compound, space group, system, method, volume [Å³/atom], lab value
TiSe, "P6₃/mmc, no. 194", -, DFT (PBEsol), 16.5, volume = 17.06 Å³/atom (diffraction)
SrAuSi, P63/mmc, -, DFT (r2SCAN), 24.6, -
CrC, "Cmcm, no. 63", -, DFT (r2SCAN), 8.0, -
PdPt₅Ag₂, "P2/m, no. 10", -, PET-OMAD-S (machine-learned potential), 15.2, -
NaInZrSe₃, "P2₁/m, no. 11", -, r²SCAN+rVV10, 25.0, -
Sb2As2TeSe5, Cm, -, r²SCAN+D3(BJ), 27.0, -
Sc₂NbGaC, "P4/mmm, no. 123", -, DFT (PBEsol), 16.4, -
Sc₂RuCo, "Fm3̄m, no. 225", -, TPSS, 15.6, -
SrZn₃Si, "I4mm, no. 107", -, LAK, 20.0, -
BaSrAuAs, "F4̄3m, no. 216", -, TM, 28.9, -
ScTa3, P63/mmc, -, DFT (r2SCAN), 19.7, -
In₄P₃Sb, "Amm2, no. 38", +1.5% biaxial strain in the (100) plane, DFT (LDA), 27.5, -